First-principles data

M06 run on tetradymite-type Sb₂SeTe₂, S replacing Se (S_Se), 1 in 13 finished: calculated widest gap in the density of states around E_F = 1.213 eV, calculated ε(lowest unoccupied) − ε(highest occupied) = 1.213 eV; vs measured: undoped Sb2SeTe2 (R-3m): band gap 0.34 eV (296 K, optical transmission)
PET-OMat-S (machine-learned potential) run on Ir₄Al₃Sn₃ [P2/m] finished: G_VRH = 55.47 GPa, E_Hill = 148.1 GPa, Γ-point frequency of the computational cell's topmost phonon branch = 294.0 cm-1, Hill-averaged Poisson ratio = 0.335, speed of sound (longitudinal, polycrystalline) = 4.484 km/s, transverse sound velocity v_t of the polycrystalline aggregate = 2.232 km/s
r²SCAN+SOC run on InAsF₆(112̄0) surface [R3̄], 7.6 Å film finished: EA = 3.6 eV
LDA run on CsCuAs [C2/m], (010) surface, 6.2 Å film finished: electronic density of states near the Fermi level (within about 0.2 eV) = 0.732 states/eV per atom
HSE run on PdNi₄Cu₄(001) surface [I4/mmm], 3.5 Å film finished: net magnetization = 0.5 μB per atom
r²SCAN run on W₅MoAlNi [Pmm2] finished: transverse sound velocity v_t of the polycrystalline aggregate = 3.086 km/s, Debye characteristic temperature from elastic data = 415.5 K
r²SCAN run on Ru₂OsP₁₂ [P1] finished: threshold energy for strong absorption (10 per micrometer) = 2.045 eV, reflectivity R(λ = 589 nm) = 43.28 %, real part of the complex refractive index at 589 nm = 4.777, k at 589 nm = 0.560, real part of the complex refractive index at 193 nm = 2.185, k at 193 nm = 2.990
GGA-PBEsol run on Ba₂InTe₄ [P2₁/m], La replacing Ba (La_Ba) (11-fold site), 1 in 8 (remark: doubtful) finished: ΔE_sub = 0.4 eV
rMS-RPBEl run on PbHgSSe [P3m1], Sb substituting for Pb, 25% Sb finished: calculated widest gap in the density of states around E_F = 0.697 eV, calculated ε(lowest unoccupied) − ε(highest occupied) = 0.000 eV
GGA-PBEsol run on ordered Cd₀.₂Zn₀.₈Te [Cm] finished: bulk modulus = 48 GPa
r²SCAN+D3(BJ)+SOC run on Mg₆ZnGa [Amm2] finished: electronic density of states near the Fermi level (within about 0.4 eV) = 0.350 states/eV per atom
TASK run on cadmium oxide(0001) surface [P6₃/mmc], 7.1 Å film finished: IP = 5.0 eV
LDA run on Bi₃InS₆(010) surface [P2₁/m], 8.0 Å film (remark: doubtful: it includes the strain energy of another functional's geometry) finished: specific surface energy = 0.6 J m⁻²
optB88-vdW run on calcium hexafluorotitanate(100) surface [C2/m], 8.2 Å film finished: IP = 9.6 eV
MACE-MPA-0 (machine-learned potential) run on WPd₃ [I4/mmm] finished: average volume per atom = 15 A^3/atom
r²SCAN+SOC run on chalcopyrite zinc tin nitride(110) surface, 10.0 Å film finished: specific surface energy = 1.7 J m⁻²